Computed values

Calculations on AlNbSb2Cl2 (P2/m) with rev-vdW-DF2 yield a formation energy of -0.45 eV atom⁻¹.

With PBE, we obtain for cesium germanium triiodide (CsGeI$_3$) (P4/mbm) (lattice fixed to that of CsSnI$_3$) a harmonic mean of the directional hole effective masses of 0.132 mₑ.

With PBEsol, we obtain for Cu$_7$InO$_4$ (C2/m) (remark: doubtful: the gap is so narrow that the bands may be inverted) an electron effective mass m* of 0.16 mₑ.

Calculations on ordered Ge$_{0.25}$Si$_{0.75}$O$_2$ (P3) ([0001] axis strained uniaxially by -0.8%) with LDA yield a harmonic mean of the directional hole effective masses of 1.777 mₑ.

Calculations on ordered Ga$_{0.5}$Al$_{0.5}$Sb (Pm) ([010] axis strained uniaxially by +0.8%) with HSE06@PBE yield a computed minimum direct band gap of 1.019 eV.

With PBEsol, we obtain for GeSn$_8$C (Imm2) a D(E) averaged from about 0.2 eV below to about 0.2 eV above E$_F$ of 0.203 states/eV per atom.

Calculations on half-Heusler NiTiSb with PBEsol yield a D(E) averaged from about 0.2 eV below to about 0.2 eV above E$_F$ of 1.062 states/eV per atom, a Fermi velocity averaged over the Fermi surface of 2.548 10⁵ m/s, a G$_{VRH}$ of 64.35 GPa, a Hill Young's modulus E$_H$ of 167.8 GPa, an elastic constant C$_{11}$ of 229.9 GPa and an elastic constant C$_{12}$ of 99.16 GPa.

Calculations on cubic niobium monocarbide (lattice fixed to that of NbN) with r²SCAN yield a D(E) averaged from about 0.2 eV below to about 0.2 eV above E$_F$ of 0.326 states/eV per atom and a Fermi velocity averaged over the Fermi surface of 8.947 10⁵ m/s.

With PBEsol, we obtain for MoHfN$_2$ (P3m1) a formation energy of -1.04 eV atom⁻¹.

With PBE, we obtain for Zn$_4$CdMg$_3$O$_8$ (Pm) (biaxially strained by -1.5% in the (001) plane) an a-axis lattice constant of 5.687 Å, a unit-cell parameter b of 3.284 Å, a cell parameter along the c axis of 10.82 Å, a crystal density of 4.723 g cm⁻³, a mean nearest-neighbour (NN) spacing of 1.994 Å and a d$_{min}$(Mg–first shell) of 1.934 Å.

With PBEsol, we obtain for W$_2$MoTa (F$\bar{4}$3m) an elastic constant C$_{44}$ of 113.5 GPa, a polycrystalline Poisson's ratio ν (Hill average) of 0.306, a speed of sound (longitudinal, polycrystalline) of 5.230 km s⁻¹, a transverse sound velocity v$_t$ of the polycrystalline aggregate of 2.767 km s⁻¹ and a Debye temperature from elastic constants of 365.4 K.

Calculations on B1 gallium(III) nitride with WC yield a volume of 9.6 Å3/atom. Experiment gives GaN (P63mc) a volume of 11.52 Å³/atom (diffraction).

With PBEsol, we obtain for YLaMgO$_4$ (I4mm) a volume of 12.6 Å3/atom.

Calculations on Fe$_3$Ni$_2$Co (P3m1) with EAM (force field) yield a volume of 11.5 Å3/atom.

Calculations on dihafnium nitride (Hf$_2$N) (P4$_2$/mnm) (biaxially strained by -1% in the (001) plane) with PET-OMat-S (machine-learned potential) yield a volume of 15.3 Å3/atom.

With revPBE, we obtain for BiSc$_3$O$_6$ (R3) (remark: doubtful: it includes the strain energy of another functional's geometry) a formation energy of -2.73 eV atom⁻¹.